How well do first-principles methods describe Yb5Si3 (P63/mcm)?

### Lattice constant a
| source | value | notes |
|---|---|---|
| r2SCAN | 8.509 Å | calculated |
| lab | 8.265 Å | Mn5Si3 type |

### Lattice constant c
| source | value | notes |
|---|---|---|
| r2SCAN | 6.418 Å | calculated |
| lab | 6.19 Å | Mn5Si3 type |
| lab | 6.276 Å | Mn5Si3 type |

### Density
| source | value | notes |
|---|---|---|
| r2SCAN | 7.82 g/cm³ | calculated |
| lab | 8.682 g/cm³ | X-ray |

### Formation energy
| source | value | notes |
|---|---|---|
| PBEsol | -0.533 eV/atom | calculated |
| r2SCAN | -0.608 eV/atom | calculated |
| PET-OMat-S (machine-learned potential) | -0.739 eV/atom | calculated |
| lab | -386.4 kJ/mol, or -0.5006 eV/atom | formation enthalpy, 298 K, Knudsen effusion mass spectrometry and weight loss |